{"formula": "Fe2P3O10Cl", "sg": "C2", "xc": "DFT (r2SCAN)", "shear modulus G [GPa]": 22, "E [GPa]": 48}
{"formula": "Bi3WO7", "sg": "P1", "xc": "r2SCAN+U", "shear modulus G [GPa]": 50, "E [GPa]": 128}
{"formula": "Rb8Sr6Lu6SnTe7O42", "sg": "P-1", "xc": "DFT (r2SCAN)", "shear modulus G [GPa]": 92, "E [GPa]": 228}
{"formula": "Ba2AuBi", "sg": "Fm-3m", "xc": "r2SCAN+rVV10", "shear modulus G [GPa]": 17, "E [GPa]": 45}
{"formula": "LiAg2Cl3", "sg": "P-3m1", "xc": "DFT (r2SCAN)", "shear modulus G [GPa]": 11, "E [GPa]": 30}
{"formula": "Na2CdOF2", "sg": "I4/mmm", "xc": "r2SCAN+rVV10", "shear modulus G [GPa]": 43, "E [GPa]": 109}
{"formula": "Sc10Ti13N27", "sg": "C2/m", "xc": "DFT (r2SCAN)", "shear modulus G [GPa]": 132, "E [GPa]": 322}
{"formula": "Cu2FeSc2RhO7", "sg": "R3m", "xc": "r2SCAN+U", "shear modulus G [GPa]": 51, "E [GPa]": 139}
{"formula": "Sr3Co2O6", "sg": "C2/m", "xc": "r2SCAN+U", "shear modulus G [GPa]": 56, "E [GPa]": 145}
{"formula": "Fr4SnTe4", "sg": "P-43m", "xc": "r2SCAN+rVV10", "shear modulus G [GPa]": 5, "E [GPa]": 13}
{"formula": "Ba2V5Sb5", "sg": "I4/m", "xc": "DFT (r2SCAN)", "shear modulus G [GPa]": 17, "E [GPa]": 44}
{"formula": "LiYTeSe", "sg": "R3m", "xc": "r2SCAN+rVV10", "shear modulus G [GPa]": 24, "E [GPa]": 59}
{"formula": "Cu2MnSiO4", "sg": "I-42m", "xc": "r2SCAN+U", "shear modulus G [GPa]": 18, "E [GPa]": 51}
{"formula": "MnRuO4", "sg": "I4_1md", "xc": "r2SCAN+U", "shear modulus G [GPa]": 114, "E [GPa]": 294}
{"formula": "C15 TiFe2", "xc": "DFT (r2SCAN)", "shear modulus G [GPa]": 91, "E [GPa]": 225}
{"formula": "double perovskite Nd2MgIrO6", "xc": "DFT (r2SCAN)", "shear modulus G [GPa]": 67, "E [GPa]": 178}
{"formula": "Ba8Sc2Cr4Hf5V2As2O20", "sg": "P4/mmm", "xc": "DFT (PBEsol)", "shear modulus G [GPa]": 81, "E [GPa]": 203}
{"formula": "CuCoO2", "sg": "R-3m", "xc": "r2SCAN+U", "shear modulus G [GPa]": 74, "E [GPa]": 198}
{"formula": "Th2SnO2", "sg": "I4/mmm", "xc": "DFT (r2SCAN)", "shear modulus G [GPa]": 45.1, "E [GPa]": 119}
{"formula": "Sn3Ge", "sg": "P-4m2", "xc": "DFT (r2SCAN)", "shear modulus G [GPa]": 29.2, "E [GPa]": 73}
{"formula": "Rh2P", "sg": "Fm-3m", "xc": "DFT (PBEsol)", "shear modulus G [GPa]": 97, "E [GPa]": 258}
{"formula": "ZrN", "sg": "P6_3/mmc", "xc": "DFT (r2SCAN)", "shear modulus G [GPa]": 174.5, "E [GPa]": 427, "measured": "ZrN (Fm-3m): shear modulus 160 GPa, Young's modulus 340 GPa (sound velocity)"}
{"formula": "WBO4", "sg": "I4_1/amd", "xc": "r2SCAN+U", "shear modulus G [GPa]": 129, "E [GPa]": 334}
{"formula": "MgGaAlSnAs4", "sg": "I-4", "xc": "r2SCAN+rVV10", "shear modulus G [GPa]": 33, "E [GPa]": 84}